Simulation summary

Task: estimate the HSE06 hybrid DFT result for Tl$_{2}$TiS$_{3}$ [P2$_{1}$/m].
Answer: theoretical direct gap E$_{g}$^dir 1.11 eV

Task: estimate the HSE06 hybrid DFT result for BiBrCl$_{2}$ [Cmcm].
Answer: theoretical direct gap E$_{g}$^dir 2.49 eV

Task: estimate the HSE06 hybrid DFT result for Th$_{2}$O$_{3}$Se [P4/nmm].
Answer: theoretical direct gap E$_{g}$^dir 2.07 eV

Task: estimate the HSE06 hybrid DFT result for β-Li$_{3}$PO$_{4}$.
Answer: theoretical direct gap E$_{g}$^dir 8.21 eV
Measurements on Li3PO4 (Pnma) find an optical gap of 8.16 eV (single crystal, 293 K, optical absorption edge at K = 100 cm-1).